crystal & space group & system & experimental value & theory & volume [Å³/atom] \\
\hline
Mg5CdO6 & C2/m & -0.75% biaxial strain in the (001) plane & - & PBEsol & 9.9 \\
ZnGeN2 & R3m & - & ZnGeN2 (Pna21): volume = 11.40 Å³/atom (diffraction) & PBE+D3 & 11.9 \\